According to HSE06@PBE, ordered In₀.₅Al₀.₅YN₂ (P-4m2) (-0.5% uniaxial deformation along [100]) has a calculated minimum direct band gap of 1.821 eV.
At the DFT-HSE06 level, La₃AlO₆ (Amm2) shows a calculated minimum direct band gap of 4.610 eV.
According to DFT-HSE06, Sr₂ScBiO₆ (P4/mmm) (remark: doubtful: the step to a band edge, which was taken from another method's bands, may not hold here) has a calculated minimum direct band gap of 0.642 eV.
At the HSE06@PBE level, ordered Sn₀.₅Si₀.₅O₂ (C2) shows a calculated minimum direct band gap of 4.677 eV.
At the HSEsol level, MgSn₂TeO₆ (Fm-3m) shows a calculated minimum direct band gap of 3.179 eV.
According to PBE0@PBE, HfZrO4 (Pmmn) (+0.75% biaxial strain in the (001) plane) has a calculated minimum direct band gap of 6.938 eV.
At the DFT-PBE level, Rb₂PbO₃ (Cmcm) (lattice fixed to that of Cs₂PbO₃) shows a calculated minimum direct band gap of 0.917 eV.
At the DFT-PBE level, ordered PbTi₀.₅Zr₀.₅O₃ (P4/mmm) shows a calculated minimum direct band gap of 2.302 eV.
At the DFT-PBE level, MgZn₅O₆ (R3) (+2% biaxial strain in (0001), no Poisson relaxation) shows a calculated minimum direct band gap of 1.065 eV.
When Bi0.5Na0.5TiO3 (rhombohedral perovskite, R3c) is measured, the band gap is 3.3 eV. At the DFT-r2SCAN level, NaBiTi₂O₆ (sodium bismuth titanate) (P4/mmm) shows a calculated minimum direct band gap of 2.754 eV.
At the HSE06@PBE level, SnCSi₂O₈ (P3m1) (at p = 1.5 GPa) shows a calculated minimum direct band gap of 4.806 eV.
According to PBE0, Hf₂ZrSe₆ (P-3m1) (biaxially strained by +1.2% in the (0001) plane) has a calculated minimum direct band gap of 2.333 eV.
At the DFT-r2SCAN level, Ag₅PS₄Cl₂ (Amm2) shows a calculated minimum direct band gap of 2.123 eV.
According to RPBE+D3, ordered Ge₀.₅Si₀.₅O₂ (P2₁) (+1.6% strain along the [001] axis, no transverse cell relaxation) has a calculated minimum direct band gap of 4.315 eV.
As measured, unstrained LiTaO3 (R3c) has a smallest direct gap of 4.9 eV (298 K). At the HSE06@PBE level, paraelectric lithium tantalate (+2% uniaxial deformation along [0001]) (remark: doubtful: the step to a band edge, which was taken from another method's bands, may not hold here) shows a calculated minimum direct band gap of 5.227 eV.
According to HSE06@PBE, Mg2AsI (R3m) has a calculated minimum direct band gap of 1.568 eV.
According to DFT-HSE06, a sheet of Sc2SeTe2 (-2.4% uniaxial strain in its plane, at right angles to a shortest lattice vector) has a calculated minimum direct band gap of 1.755 eV.
At the HSE03 level, HfPtS₄ (P2/m) (+1.5% biaxial strain in (100), no Poisson relaxation) shows a calculated minimum direct band gap of 1.669 eV.
At the DFT-PBEsol level, ordered Cd₀.₅Zn₀.₅S (R3m) (-1.5% biaxial strain in (10-10), no Poisson relaxation) shows a calculated minimum direct band gap of 1.325 eV.
According to DFT-PBE, Cu₃NbSe₂S₂ (Cmm2) (+1% biaxial strain in (001), no Poisson relaxation) has a calculated minimum direct band gap of 1.884 eV.
At the HSE06@PBE level, NaCO2 (P21/c) (-0.5% uniaxial strain along [010]) shows a calculated minimum direct band gap of 5.277 eV.
Experiment gives Sn3N4 (Fd-3m) a band gap of 1.6 eV (powder, soft X-ray absorption and emission spectroscopy). According to HSE06@PBE, Sn₃N₄ (tin nitride) (I-43d) has a calculated minimum direct band gap of 0.622 eV.
According to DFT-r2SCAN, KTaS3 (R3m) (at 4 GPa) has a calculated minimum direct band gap of 1.693 eV.
At the PBE0 level, ordered Ge₀.₇₅Si₀.₂₅ (P3m1) (biaxially strained by +1.5% in the (0001) plane) shows a calculated minimum direct band gap of 1.272 eV.